First-principles data

Formula; Space group; System; experimental value; Method; Remark; Result
3R-MoS2; R3m; +1.2% shear strain between [1-100] and [0001]; -; rVV10; -; lowest optical phonon frequency at Γ (imaginary shown as negative) 269.0 cm^-1
tetragonal intermetallic Mg2NbAu3; P4/mmm, #123; -; -; PET-OMat-S (machine-learned potential); -; max. Γ phonon freq. (computed cell) 280.4 cm^-1
LiAlC; F-43m; -; -; SCAN; -; cell volume per atom 9.8 Å3/atom
In2Al3P4Sb; R3m; -; -; DFT-r2SCAN; -; heat of formation -0.45 eV/atom
monoclinic BaAgSi2P3; P21/m, #11; -; -; DFT-PBEsol; -; "reciprocal of the direction-averaged inverse hole effective mass 0.497 m₀; shear modulus (VRH average) 23.46 GPa; E_VRH 59.11 GPa; Poisson's ratio (Voigt–Reuss–Hill average) 0.260; longitudinal sound speed in the polycrystalline material 4.125 km s⁻¹"
β-Si3N4; P63/m; -2.25% uniaxial strain along [11-20]; unstrained Si3N4 (beta, P63/m): highest zone-centre phonon 1045 cm⁻¹ (ceramic, 300 K, micro-Raman); DFT-PBEsol; without LO-TO splitting; highest Γ-point phonon frequency 1050 cm^-1
RbNaCdSnS4; I-4; -; -; DFT-PBEsol; -; electron band mass 0.28 m₀
orthorhombic potassium platinum oxide K2PtO2; Cmc21, #36; -; -; DFT-HSE06; -; calculated direct gap Eg,dir 3.626 eV
In3P2As; P3m1; -; -; PBEsol+SOC; doubtful: it includes the strain energy of another functional's geometry; heat of formation -0.19 eV/atom
tetragonal intermetallic Lu3RhNi2; P4/mmm, #123; keeping the Sc3RhNi2 lattice; -; DFT-HSE06; -; lowest optical phonon frequency at Γ (imaginary shown as negative) 68.99 cm^-1
orthorhombic ordered In0.6Ga0.4P0.8As0.2; Imm2, #44; ε_biax = -1% in the (001) plane; -; r2SCAN+rVV10; -; calculated direct gap Eg,dir 1.037 eV
trigonal TiNb3S5Se3; P3m1, #156; -; -; DFT-PBEsol; doubtful: it includes the strain energy of another functional's geometry; heat of formation -1.09 eV/atom